{"formula": "ordered PbS0.5Te0.5", "sg": "P4/mmm", "xc": "hybrid DFT (HSE06)", "calculated energy band gap [eV]": 0.52}
{"formula": "alpha-quartz germanium dioxide(0001) surface", "sg": "P3221", "case": "slab thickness = 5.7 Å", "xc": "PBE0@PBE", "calculated energy band gap [eV]": 4.74, "observed": "bulk GeO2 (hexagonal, quartz type, P3121): band gap = 6.6 eV"}
{"formula": "TiWO4(100) surface", "sg": "I-4m2", "case": "slab thickness = 5.8 Å", "xc": "AM05", "calculated energy band gap [eV]": 0.00}
{"formula": "Pb2SeS", "sg": "P4/mmm", "xc": "GW (G0W0@PBE)", "calculated energy band gap [eV]": 0.65, "observed": "PbS0.5Se0.5 (alloy, Fm-3m): band gap = 0.33 eV (300 K)"}
{"formula": "ordered GaP0.5As0.5(100) surface", "sg": "P-4m2", "case": "slab thickness = 13.7 Å", "xc": "HSE06@PBE", "calculated energy band gap [eV]": 1.44, "observed": "bulk GaP0.5As0.5 (alloy, F-43m): band gap = 2.0 eV (300 K)"}
{"formula": "ordered BiBr1.5I1.5", "case": "2D form", "xc": "HSE06@PBE", "calculated energy band gap [eV]": 3.45}
{"formula": "In2AlGaSb4", "sg": "I-42m", "xc": "PBE0", "calculated energy band gap [eV]": 1.63}
{"formula": "TiMo3CN(010) surface", "sg": "Imm2", "case": "slab thickness = 4.2 Å", "xc": "DFT-PBEsol", "calculated energy band gap [eV]": 0.00}
{"formula": "ordered Sn0.5Si0.5O2(100) surface", "sg": "P-421m", "case": "slab thickness = 6.8 Å", "xc": "HSE06@PBE", "calculated energy band gap [eV]": 3.70}
{"formula": "sudovikovite (platinum diselenide)", "xc": "rev-vdW-DF2", "calculated energy band gap [eV]": 0.00, "observed": "PtSe2 (1T, P-3m1): band gap = 0.62 eV (film, bilayer, scanning tunneling spectroscopy)"}
{"formula": "Cu4InGaAl2O8", "sg": "P2/m", "xc": "DFT-PBE", "calculated energy band gap [eV]": 1.11}
{"formula": "monoclinic aluminum niobate(100) surface", "case": "slab thickness = 5.8 Å", "xc": "hybrid DFT (HSE06)", "calculated energy band gap [eV]": 5.18}
{"formula": "cubic potassium hexabromoplatinate(IV)", "xc": "DFT-PBE", "calculated energy band gap [eV]": 1.12}
{"formula": "ordered TaAs1.5P0.5(010) surface", "sg": "Cm", "case": "slab thickness = 8.3 Å", "xc": "DFT-PBEsol", "calculated energy band gap [eV]": 0.00}
{"formula": "TiSnS4", "case": "film, in (110) orientation,, ~8 Å thick, indexed on the ordered crystal's axes", "xc": "hybrid DFT (HSE06)", "calculated energy band gap [eV]": 1.43}
{"formula": "GeSiO4", "sg": "I41md", "case": "(110) surface, 8.6 Å film", "xc": "DFT-PBEsol", "calculated energy band gap [eV]": 3.01}